DFT results

HSE06 predicts that titanium tungsten phosphide (TiWP) (Pmmn) (remark: doubtful: it includes the strain energy of another functional's geometry) has a formation energy per atom of -0.65 eV atom⁻¹.
MS0 gives AgBC4P2N2 (Cmm2) (remark: doubtful) a conduction-band effective mass of 2.59 mₑ.
HSE06+D3(BJ) gives WSSe (R3m) (+0.5% biaxial strain in the (0001) plane) an average volume per atom of 17.8 A^3/atom.
HSE06 gives manganese iridium telluride (MnIrTe) (F$\bar{4}$3m) a net magnetic moment μ of 1.37 Bohr magnetons per atom.
PBEsol gives Sc2S2Te (Immm) a formation energy per atom of -1.72 eV atom⁻¹.
In experiments on GaN (P63mc), the volume is 11.52 Å³/atom (diffraction). r²SCAN+D3(BJ) predicts that GaN (P42/mnm) has an average volume per atom of 11.9 A^3/atom.
PBEsol predicts that Ca$_{2}$SnSiAs$_{4}$ (I$\bar{4}$) has an average volume per atom of 25.7 A^3/atom.
Stillinger-Weber (force field) predicts that Cd$_{3}$Hg$_{2}$S$_{4}$Te (Imm2) (P = 2 GPa) has an average volume per atom of 25.7 A^3/atom.
rVV10+U predicts that Au$_{2}$AlBSe$_{4}$ (I$\bar{4}$) has an average volume per atom of 22.6 A^3/atom.
r²SCAN predicts that hafnium germanide (HfGe) (P2$_{1}$/m) has a density of states N(E) averaged over approximately E$_{F}$ ± 0.4 eV of 0.335 states/eV per atom and a highest zone-center phonon frequency of the computed cell of 246.0 1/cm.
HSE06 gives intermetallic Mg$_{6}$GaSn (Amm2) an average volume per atom of 22.0 A^3/atom.
PBEsol predicts that sodium mercury aluminum sulfide (NaHg$_{2}$AlS$_{4}$) (I$\bar{4}$2m) has a formation energy per atom of -0.70 eV atom⁻¹.